Computed values

beta-gallium monoselenide [P63/mmc] by r²SCAN+rVV10 → net magnetic moment 0.00 μB per atom
trigonal Zn3ONBr [P3m1] by HSE06 → computed band gap 0.00 eV
rock-salt KCl [Fm-3m] by r²SCAN+rVV10 → lattice thermal conductivity along c at 300 K by the Boltzmann equation in r2SCAN 6.90 W/(m K) [measured: thermal conductivity 7 W/(m K) (273 K)]
cubic Ac4Ge3 [I-43d] by r²SCAN → net magnetic moment 0.00 μB per atom
CaMg2N2 [P-3m1], temperature: 300, carriers: holes, doping: 19 by r²SCAN's bands with HSE06's correction to the gap (with spin-orbit coupling) → computed band gap with spin-orbit coupling 3.28 eV [measured: band gap 3.2 eV (trigonal P-3m1, powder, 300 K, diffuse reflectance)]
trigonal caesium tellurite [P321] by r²SCAN+rVV10 → net magnetic moment 0.00 μB per atom
cubic Li2N [Fm-3m] by r²SCAN → largest atomic moment 0.83 μB, magnetisation 0.42 T, size of the spin polarisation at Fermi level 100 %, lead of parallel spins over the best other order 70 meV per magnetic atom
rhombohedral Nb3Ir3As4 [R3m] by r²SCAN → density 9.92 g/cm³, cohesive energy 5.64 eV/atom